When ZnSn3 [No. 194] is calculated with MS2, the heat of formation is 0.09 eV atom⁻¹.

When rocksalt ZrN [No. 225] (+2.4% (001) biaxial strain) is calculated with WC, the average volume per atom is 12.4 Å3/atom. Experimentally, unstrained ZrN (Fm-3m) has a volume of 11.99 Å³/atom (diffraction).

When ordered GeS0.5Se0.5 [No. 26] is calculated with LDA, the calculated E_gap is 0.91 eV. Experimentally, GeS0.5Se0.5 (alloy, Pnma) has a band gap of 1.28 eV (optical absorption).

When Li2AuGa [No. 216] is calculated with PET-MAD-S 1.6 (machine-learned potential) (remark: without LO-TO splitting), the highest phonon wavenumber at q = 0 (without LO–TO splitting) is 393 1/cm.

We ran PBE+D3(BJ) on WMoSe2Te2 [No. 187] and found that its hole effective mass mh* harmonically averaged over directions is 0.771 m_0, its Voigt–Reuss–Hill shear modulus is 42.87 GPa, its Hill-averaged Young's modulus is 101.5 GPa, its C11 is 168.4 GPa and its C12 is 33.14 GPa.

We ran PBE+U on Na2Mn2Ag3O6 [No. 162] and found that its heat of formation is -1.32 eV atom⁻¹.

We ran LDA+SOC on In [Fm-3m] and found that its DOS near EF (about ±0.2 eV) is 0.462 states/eV per atom.

We ran PBEsol on Hf2Zr2Si3Ge [No. 6] (-1.2% (001) biaxial strain) and found that its unit cell dimension a is 5.210 Å, its unit-cell parameter b is 3.701 Å, its cell parameter along the c axis is 7.506 Å, its crystal density is 8.513 g/cm^3, its ⟨dNN⟩ is 2.559 Å and its shortest center-to-vertex distance in the Zr coordination polyhedron is 2.650 Å.

We ran PET-MAD-S 1.6+D3(BJ) (machine-learned potential) on ordered WSe1.25Te0.75 [No. 8] (remark: without LO-TO splitting) and found that its highest phonon wavenumber at q = 0 (without LO–TO splitting) is 306 1/cm.

We ran PBE on CdZn2Se3 [No. 156] (P3m1-ordered, unlike-pair fraction 17%) and found that its heat of formation is -0.66 eV atom⁻¹.

We ran PBEsol on WRu3 [No. 221] and found that its bulk modulus K is 343 GPa.

We ran PBEsol on Pb2AsTaO6 [No. 225] and found that its calculated direct gap Eg,dir is 1.266 eV.

When Hf2ZrTiO8 [No. 111] (-2.4% (001) biaxial strain) is calculated with PBEsol, the average volume per atom is 10.3 Å3/atom.

When GeGa2Se2Te2 [No. 119] (cell parameters taken from GeSb2Se2Te2) is calculated with r²SCAN, the ⟨dNN⟩ is 2.773 Å and the mean Ga-site bond distance (CN = 6) is 2.880 Å.

We ran PBE on Li2SbNbO6 [P4/mmm] and found that its me* is 0.26 m_0.

When Ti2VSnSe8 [P-3m1] (-3.6% biaxial strain in the (0001) plane, other dimensions held) is calculated with PBE+D3(BJ), the net magnetic moment μ is 0.07 μB/atom.

When rhombohedral double perovskite Ba2BiTaO6 (+2.4% (10-10) biaxial strain) is calculated with HSE06@PBE (remark: doubtful: the cells may differ in a second way, such as a distortion that only some of them made, so their differences needn't come from the stated change), the calculated E_gap is 3.51 eV. Experimentally, Ba2BiTaO6 (R-3) has a band gap of 3.2 eV (film, 40 nm, optical absorption).

When ordered Sc0.5Ga0.5N [No. 166] is calculated with PBE, the crystal density is 5.562 g/cm^3, the ⟨dNN⟩ is 2.188 Å, the unit cell dimension a is 3.142 Å, the cell parameter along the c axis is 14.95 Å and the mean Ga-site bond distance (CN = 6) is 2.176 Å.

When MgGeN2 [No. 156] is calculated with HSE06, the calculated E_gap is 1.44 eV. In the lab, MgGeN2 (Pna21) shows a band gap of 4.28 eV (film, optical transmittance).

We ran LDA on BaFe2S4 [No. 182] and found that its calculated direct gap Eg,dir is 0.321 eV.

We ran Stillinger-Weber (force field) on Zn6S5Te [No. 156] (remark: without LO-TO splitting) and found that its highest phonon wavenumber at q = 0 (without LO–TO splitting) is 455 1/cm.

When CdZnSn2O6 [R3] (+1% biaxial strain in the (0001) plane) is calculated with PBEsol, the calculated direct gap Eg,dir is 1.200 eV.

When Sn2PbSeTe2 [P3m1] is calculated with PET-OMat-S (machine-learned potential), the Voigt–Reuss–Hill shear modulus is 13.55 GPa, the Hill-averaged Young's modulus is 35.23 GPa, the C11 is 58.58 GPa, the C12 is 19.79 GPa, the C13 is 22.67 GPa and the C33 is 30.18 GPa.

When cubic CsSnBr3 (+0.5% (110) biaxial strain) is calculated with r²SCAN, the hole effective mass mh* harmonically averaged over directions is 0.067 m_0, the total energy per atom referenced to zero strain is 0.158 meV per atom and the half-trace of the in-plane stress tensor (compression negative) is 0.177 GPa.

When a sheet of Zr4SSe7 (-1.5% biaxial strain in its plane) is calculated with PBE, the ionization potential is 5.54 eV.

When LuTaO4 [No. 119] is calculated with PBEsol, the crystal density is 8.320 g/cm^3, the ⟨dNN⟩ is 2.002 Å, the unit cell dimension a is 3.968 Å, the cell parameter along the c axis is 10.64 Å and the mean Lu-site bond distance (CN = 6) is 2.187 Å. In the lab, LuTaO4 (phase not stated) shows a density of 9.75 g/cm³.

When GaInAlN3 [Imm2] (on the lattice of ScInAlN3) is calculated with PBEsol, the calculated E_gap is 0.98 eV.

When In4Al2N5P [No. 8] (+3.6% biaxial strain parallel to (001), zero out-of-plane strain) is calculated with PBEsol, the DOS near EF (about ±0.4 eV) is 0.062 states/eV per atom, the total energy per atom referenced to zero strain is 33.67 meV per atom and the half-trace of the in-plane stress tensor (compression negative) is 9.407 GPa.

We ran PET-OMat-S (machine-learned potential) on ordered Ta0.5Nb0.5W [No. 216] and found that its bulk modulus K is 232 GPa.

We ran rVV10 on Sc2AlN3 [No. 164] (uniaxially strained by +2% along [11-20]) and found that its total energy per atom referenced to zero strain is 4.260 meV per atom and its axial stress under uniaxial loading (tensile positive) is 6.302 GPa.

We ran PBE on VO2 [No. 141] and found that its average volume per atom is 11.0 Å3/atom. Experiment gives VO2 (P21/c) a volume of 9.84 Å³/atom (diffraction).

We ran PW91 on FeGa2Te4 [No. 111] (+2% (001) biaxial strain) and found that its calculated E_gap is 0.00 eV.